Computed values

When Zr (P63/mmc) is measured, the volume is 23.28 Å³/atom (diffraction). According to MACE-MPA-0 (machine-learned potential), α-zirconium has a volume per atom of 23.5 Å3/atom.
At the DFT (PBE) level, monoclinic osmium iron rhodium carbide OsFe₂Rh₁₁C₆ (space group Cm, monoclinic) shows an a-axis length of 13.02 Å, a b-axis lattice constant of 7.442 Å, a c-axis lattice parameter of 4.775 Å and a β (conventional cell) of 93.10 degrees.
At the DFT-LDA level, tetragonal sodium magnesium arsenide NaMgAs (space group P4/nmm, tetragonal) (-1.5% uniaxial strain parallel to [100]) shows a calculated smallest valence-to-conduction band gap at the same k-point of 0.970 eV.
At the DFT (PBE) level, RuCoNi (space group P21/m) (+0.5% biaxial strain in the (100) plane) shows a net spin moment of 0.50 μB per atom.